Calculated properties

1. (11-20) 2H-SiGe surface, 3.9 Å film, hydrogen-capped: SevenNet-0 (machine-learned potential) excess energy per unit surface area vs. the bulk and free H<sub>2</sub> molecules 0.083 J/m2
2. Ba2S3 (space group I41md): PBE lattice parameter along the a axis 6.098 Å, c lattice constant 16.14 Å [observed: a = 6.112, c = 15.95 Å (experimental cell quoted from ICSD 70058)]
3. orthorhombic NbMoSe<sub>4</sub> (space group Pmmn): PBE+D3(BJ) lattice parameter along the a axis 3.351 Å, b-axis lattice constant 12.51 Å, c lattice constant 5.808 Å, density 6.886 g/cm^3, mean distance to the closest neighbouring atom 2.546 Å, average interlayer spacing 6.253 Å
4. Sn2GeSe6, sheet: r2SCAN (remark: doubtful: it includes the strain energy of another functional's geometry) formation energy -0.31 eV atom⁻¹
5. tetragonal Si<sub>5</sub>C<sub>4</sub>Ge (space group I-4), neutral interstitial hydrogen (H<sub>i</sub>), 40-atom cell, from the pure elements: PET-MAD-S 1.6 (machine-learned potential) formation energy 1.66 eV
6. (10-10) trigonal In<sub>6</sub>AsP<sub>2</sub>Sb<sub>3</sub> surface (space group P31m), 13.4 Å film: PBE mean distance to the closest neighbouring atom 2.655 Å, height difference between the highest and lowest nuclei in the film 12.28 Å, shortest nearest-neighbor distance 2.528 Å
7. monoclinic GeSiO<sub>4</sub> (space group P2<sub>1</sub>/c), neutral germanium-on-silicon antisite (GeSi), 36-atom cell, from the pure elements: PBE+D3 (remark: doubtful: it includes the strain energy of another functional's geometry) formation energy 3.50 eV
8. orthorhombic MgZnGeO<sub>4</sub> (space group Imma), fluorine replacing oxygen (FO) (next to 1 Ge, 1 Mg and 2 Zn), 1 in 16: PBEsol lattice parameter along the a axis 5.932 Å, b-axis lattice constant 5.956 Å, c lattice constant 8.556 Å, doped-site bond distance d<sub>avg</sub>, averaged over the 4 nearest neighbours 2.188 Å, volumetric strain based on volume per atom 2.278 %
9. NbMo (space group Cmmm), (100) surface, 12.9 Å film: PBE mean distance to the closest neighbouring atom 2.719 Å, height difference between the highest and lowest nuclei in the film 11.22 Å, shortest nearest-neighbor distance 2.640 Å
10. (110) B1 titanium carbide surface, 7.6 Å film: PBE density of states within about 0.2 eV of the Fermi energy 0.422 states/eV per atom
11. orthorhombic zirconium titanate (space group Pmn2<sub>1</sub>): SevenNet-0 (machine-learned potential) mean atomic volume 19.6 Å³ per atom
12. tetragonal TiNbCu<sub>2</sub> (space group P4mm): WC density of states within about 0.2 eV of the Fermi energy 0.543 states/eV per atom, mean carrier speed at the Fermi energy 3.541 10⁵ m/s
13. tetragonal Sn<sub>3</sub>CSi<sub>12</sub> (space group I-4m2): r2SCAN formation energy 0.28 eV atom⁻¹
14. (110) zinc-blende indium phosphide surface, 4.2 Å film: optB86b-vdW calculated bandgap 1.74 eV [observed: bulk InP (zinc blende, F-43m): band gap = 1.34 eV (300 K)]
15. rock-salt zirconium nitride (space group Fm-3m), neutral interstitial hydrogen (H<sub>i</sub>), 32-atom cell, Zr-rich: revPBE (remark: doubtful: it includes the strain energy of another functional's geometry) formation energy 1.56 eV
16. trigonal MoSeTe (space group P-3m1), antimony replacing selenium (SbSe), 1 in 8: LDA (remark: doubtful: it includes the strain energy of another functional's geometry) substitutional energy 1.62 eV